1. Li2Na2OI2 [No. 139]: SevenNet-0 (machine-learned potential) (remark: without LO-TO splitting) ω_max(Γ) 552 1/cm
2. Sr6SiGeO2 [No. 51], +1.6% (001) biaxial strain: SevenNet-0 (machine-learned potential) cell volume per atom 26.8 Å3/atom
3. NbN [No. 186]: r²SCAN cell volume per atom 13.0 Å3/atom [experiment: NbN (Fm-3m): volume = 10.52 Å³/atom (diffraction)]
4. hexagonal LaCl3 [P63/m], +1.2% biaxial strain in the (0001) plane: MACE-MPA-0 (machine-learned potential) cell volume per atom 27.7 Å3/atom
5. PbSiP2 [P3m1], at 8 GPa: PBE+D3(BJ) lowest optical phonon frequency at Γ (imaginary shown as negative) -35.69 1/cm
6. Si3C [No. 156], +0.8% (0001) biaxial strain: GGA-PBEsol D(E) averaged from about 0.4 eV below to about 0.4 eV above EF 0.211 states/eV per atom, strain energy per atom 0.555 meV/atom, average in-plane stress (σxx + σyy)/2 (tensile > 0) 1.382 GPa
7. cassiterite (SnO2), +1% (001) biaxial strain: PET-MAD-S 1.6 (machine-learned potential) strain energy per atom 2.335 meV/atom, average in-plane stress (σxx + σyy)/2 (tensile > 0) 3.042 GPa
8. Pb2ZrSnO6 [I4mm]: SevenNet-l3i5 (machine-learned potential) cell volume per atom 14.7 Å3/atom
9. moncheite (PtTe2), +1% (10-10) biaxial strain: PBE+D3(BJ) (remark: without LO-TO splitting) ω_max(Γ) 169 1/cm
10. NbZrSrLiO6 [No. 216]: r²SCAN calculated lowest direct band-gap energy E_dir 2.887 eV
11. Sn2CuSbCl8 [No. 99]: rev-vdW-DF2 E_form -0.78 eV atom⁻¹
12. Cs4SeS4 [No. 215]: PET-MAD-S 1.6 (machine-learned potential) lowest optical phonon frequency at Γ (imaginary shown as negative) 34.85 1/cm
13. CdPTe3 [No. 12], -1.5% axial strain in the [100] direction: PBE+D3(BJ) cell volume per atom 29.7 Å3/atom
14. AgCo [No. 129]: r²SCAN magnetic moment per atom 0.95 μB/atom
15. α-AgSbS2 [No. 15], -0.75% axial strain in the [001] direction: PBE0@PBE calculated lowest direct band-gap energy E_dir 2.998 eV [experiment: unstrained AgSbS2 (miargyrite, C2/c): band gap = 1.7 eV]
16. Sn2PdAgNi4 [No. 160]: GGA-PBEsol cell volume per atom 14.1 Å3/atom
17. Zn2CdSSe2 [No. 156], pressurized to 0.5 GPa: GGA-PBEsol lowest optical phonon frequency at Γ (imaginary shown as negative) 40.73 1/cm
18. CuGdLaO4 [No. 65]: GGA-PBEsol theoretical density 7.593 g/cc, average nearest-neighbour interatomic distance 2.144 angstrom, a 5.524 angstrom, cell length b 12.14 angstrom, cell parameter along the c axis 5.528 angstrom
19. ZrIn2PbO6 [No. 155], pressurized to 4.5 GPa: HSE06@PBE calculated lowest direct band-gap energy E_dir 3.460 eV
20. SiGe3 [No. 160]: LDA E_form 0.01 eV atom⁻¹
21. PtOS [No. 129]: LDA D(E) averaged from about 0.2 eV below to about 0.2 eV above EF 0.559 states/eV per atom
22. T2-V5B2Si, +2% (001) biaxial strain: LDA D(E) averaged from about 0.4 eV below to about 0.4 eV above EF 0.496 states/eV per atom, strain energy per atom 14.48 meV/atom, average in-plane stress (σxx + σyy)/2 (tensile > 0) 10.47 GPa
23. WMoTe4, 2D sheet: LDA (remark: doubtful) E_form -0.09 eV atom⁻¹
24. B2NP [No. 187]: HSE06@PBE calculated lowest direct band-gap energy E_dir 0.759 eV